| compound | symmetry | system | functional | remark | result | experimental value |
|---|---|---|---|---|---|---|
| 4H-ZnS | - | arsenic substituting for sulfur (As_S) (site 1 of 2), 1/16 substitution | DFT (PBEsol) | - | cell parameter a 3.780 Å; length of lattice vector c 12.50 Å; mean dopant-site bond length (CN = 4) 2.388 Å; change in average atomic volume 1.039 % | - |
| MnNiP2S6 | C2 | nanosheet, 2 layers thick | rev-vdW-DF2 | - | WF 5.37 eV | - |
| TiSi | Cmmm | (1 0 0) surface, 14.5 Å thick film | DFT (PBEsol) | - | surface energy γ 1.74 J/m2 | - |
| zinc-blende CdTe | F-43m | (110) surface, 18.4 Å film | DFT (PBEsol) | - | mean nearest-neighbour (NN) spacing 2.775 Å; vertical distance between the film's topmost and bottommost nuclei 16.48 Å; minimum atomic pair distance r_min 2.750 Å | - |
| Hf3Zr2S3Se7 | P3m1 | neutral selenium on the sulfur site (Se_S) (site 3 of 3), vs. pure elements, 45 atoms/cell | PET-OMat-S (machine-learned potential) | doubtful: it includes the strain energy of another functional's geometry | E_f 0.39 eV | - |
| TiCrSe2 | P-3m1 | (11-20) surface, 7.1 Å film | DFT-LDA | doubtful: it includes the strain energy of another functional's geometry | surface energy γ 0.96 J/m2 | - |
| MnCoSi | Pnma | (0 0 1) surface, 13.6 Å thick film | MACE-MPA-0 (machine-learned potential) | - | surface energy γ 2.22 J/m2 | - |
| In2Sc3AlN6 | Cm | - | DFT (PBE) | doubtful | reciprocal of the direction-averaged inverse hole effective mass 0.795 m_e | - |
| Na2HCl | - | (11-20)-oriented slab, slab thickness ca. 7 Å, Miller indices {110} in the underlying cubic lattice, I substitution at the outermost Cl positions | HSEsol | - | calculated smallest direct gap 4.397 eV | - |
| wurtzite MgO | - | (10-10) surface, 5.7 Å thick film | DFT (PBE) | doubtful: it includes the strain energy of another functional's geometry | surface energy γ 1.39 J/m2 | MgO (Fm-3m): mean surface energy = 1 J/m² (298 K, in vacuum) |
| YCo5 | P6/mmm | - | r2SCAN meta-GGA | - | average DOS within approximately ±0.4 eV of the Fermi level 1.055 states/eV per atom; degree of spin polarisation around EF -71.55 %; largest single-site spin moment (m_max) 1.859 μ_B | ordered moment = 1.77 μB (for Co, polarized neutron diffraction) |
| CdI2-type PtSe2 | - | nanosheet, 3 layers thick | DFT-LDA | doubtful | average DOS within approximately ±0.2 eV of the Fermi level 0.180 states/eV per atom | - |
| KCNS | Pbcm | calcium substituting for potassium (Ca_K), doped with 25% calcium | DFT (PBEsol) | - | calculated max. energy gap near EF 3.012 eV; calculated HOMO-LUMO gap 0.000 eV | - |
| YAlO3 | R-3c | (11-20) surface, 7.9 Å film | SevenNet-0 (machine-learned potential) | - | surface energy γ 1.20 J/m2 | - |
| GaN | Cmc2_1 | magnesium substituting for gallium (Mg_Ga), -1.2% biaxial strain in the (11-20) plane, 1/16 doping | DFT (PBEsol) | doubtful | total spin magnetic moment of the cell 0.250 μ_B; largest single-site spin moment (m_max) 0.022 μ_B | - |
| BaSr | Pm-3m | - | PET-OMAD-S (machine-learned potential) | - | volume per atom 55.3 Å^3/atom | - |